First-principles data

formula & space group & case & expt. & functional & remark & result \\
\hline
Hf1 O8 Ti2 W1 & Pmm2, No. 25 & - & - & DFT-LDA & doubtful: it includes the strain energy of another functional's geometry & formation energy -3.10 eV per atom \\
Mg1 Se2 Zn1 & P3m1, No. 156 & uniaxial strain ε = +0.75% along [11-20] & - & DFT (PBE) & - & mean transverse strain -0.240 % \\
Fe1 La1 O6 Sr1 Ti1 & F-43m, No. 216 & - & - & CHGNet 0.3.0 (machine-learned potential) & - & volume 12.3 Å³ per atom \\
Mo1 Nb3 S8 & Cm, No. 8 & -2.4% (100) biaxial strain & - & PBE+D3(BJ) & - & longest distance from Nb to its first shell of neighbours 2.462 Å; strain normal to the (100) plane 0.833 % \\
TiSiO4 & C2 & +3% uniaxial strain along [001] & - & HSEsol & - & calculated band gap 5.27 eV \\
hafnium(IV) telluride (HfTe2) & P-3m1, No. 164 & - & - & DFT (PBEsol) & - & density of states within about 0.2 eV of the Fermi level 0.309 states/eV per atom \\
La1 Mn3 Si2 & P6/mmm, No. 191 & - & - & DFT (PBEsol) & - & spin polarisation near the Fermi level -34.77 %; largest spin moment on one atom 1.917 μB \\
N8 Ta5 V3 & Fmm2, No. 42 & - & - & MACE-MPA-0 (machine-learned potential) & - & bulk modulus 318 GPa \\
Ba1 O6 Sr1 Zr2 & P4/mmm, No. 123 & +1.2% (001) biaxial strain & - & DFT (PBEsol) & - & strain normal to the (001) plane -0.549 % \\
As3 Mo1 Ta1 & C2/m, No. 12 & - & - & PW91 & doubtful: it includes the strain energy of another functional's geometry & formation energy -0.28 eV per atom \\
NbTiCSi & P4/mmm & - & - & MACE-MPA-0 (machine-learned potential) & - & bulk modulus 190 GPa \\
La3Al3N2O6 & Cm & +3% uniaxial strain along [010], other dimensions held & - & PBEsol+D3 & - & calculated smallest direct gap 2.386 eV \\
Sc2InAlN4 & Pmmm & -0.75% biaxial strain in the (001) plane & - & PET-OMat-S (machine-learned potential) & - & energy relative to the unstrained cell 1.704 meV/atom; mean in-plane stress, positive in tension -3.285 GPa \\
Ga3 In1 Te4 & P3m1, No. 156 & - & - & PET-MAD-S 1.6+D3(BJ) (machine-learned potential) & without LO-TO splitting & highest zone-center phonon frequency 291 cm⁻¹ \\
rock-salt CaS & Fm-3m & - & volume 23.03 Å³/atom (diffraction) & DFT (PBE) & - & volume 23.4 Å³ per atom \\
In1 Pd1 & Pm-3m, No. 221 & - & - & MACE-MPA-0 (machine-learned potential) & - & volume 17.8 Å³ per atom \\
MgHg2Se3 & Immm & on the lattice of MgCd2Se3 & - & DFT (PBEsol) & - & density of states within about 0.2 eV of the Fermi level 0.345 states/eV per atom \\
Sr2AsF & P4/mmm & -3% biaxial strain in the (001) plane, other dimensions held & - & SevenNet-l3i5 (machine-learned potential) & - & lowest optical phonon at the zone centre (negative if imaginary) 34.96 cm⁻¹ \\
Al2 N7 Sc2 Y3 & R3m, No. 160 & - & - & BLYP & - & calculated smallest direct gap 1.038 eV \\
B2 C2 In1 Li1 & Imm2, No. 44 & - & - & PET-OMAD-S (machine-learned potential) & - & formation energy 0.02 eV per atom \\
Al5 N6 Sc1 & C2/m, No. 12 & - & - & PET-OMat-S+D3(BJ) (machine-learned potential) & - & shear modulus (Hill average) 189.8 GPa; Young's modulus (Hill average) 460.1 GPa; Poisson's ratio (Hill average) 0.212; longitudinal speed of sound in a polycrystal 11.15 km/s; transverse speed of sound in a polycrystal 6.741 km/s; elastic Debye temperature 1077 K \\
S3 Se1 W2 & P-6m2, No. 187 & 20% unlike-species pairs, P-6m2 ordering & - & rev-vdW-DF2 & - & formation energy -0.87 eV per atom \\
Al1 In1 N2 & P4/mmm, No. 123 & at the lattice parameters of ScInN2 & Al0.5In0.5N (alloy, wurtzite, P63mc): optical gap 2.56 eV (film, sputtered on sapphire, degenerate n-type 10^20-10^21 cm-3, Burstein-Moss shifted) & DFT (PBEsol) & - & calculated band gap 0.54 eV \\
CsRbGeI6 & F-43m & - & - & DFT (PBEsol) & - & volume 39.5 Å³ per atom \\
BiSbSe2Te & R3m & - & - & PBEsol+D3(BJ) & - & formation energy -0.23 eV per atom \\
S1 Sb2 Te2 & R3m, No. 160 & +2.25% (0001) biaxial strain & - & GLLB-SC & - & calculated smallest direct gap 0.532 eV \\
cuprite red copper oxide & - & +3% (111) biaxial strain & unstrained Cu2O (Pn-3m): volume 12.96 Å³/atom (diffraction) & DFT (PBE) & - & volume 13.3 Å³ per atom \\
Mg1 Ni1 Zn2 & P4/mmm, No. 123 & - & - & DFT-LDA & doubtful: it includes the strain energy of another functional's geometry & formation energy -0.13 eV per atom \\
Ta3Nb5N8 & P3m1 & -2.4% biaxial strain in the (0001) plane, other dimensions held & - & DFT (PBE) & - & density of states within about 0.4 eV of the Fermi level 0.096 states/eV per atom \\
Cl6 In1 K3 & Fm-3m, No. 225 & - & - & r2SCAN meta-GGA & - & density 2.322 g/cm³; mean distance to the nearest neighbour 2.814 Å; lattice constant a 10.84 Å; mean distance from the In site to its 6 nearest neighbours 2.509 Å \\
Li1 Sr1 & Pm-3m, No. 221 & - & - & SevenNet-l3i5 (machine-learned potential) & without LO-TO splitting & highest zone-center phonon frequency 210 cm⁻¹ \\
Ba1 Ca1 O6 Ti2 & Cm, No. 8 & - & - & DFT (PBE) & - & formation energy -3.10 eV per atom \\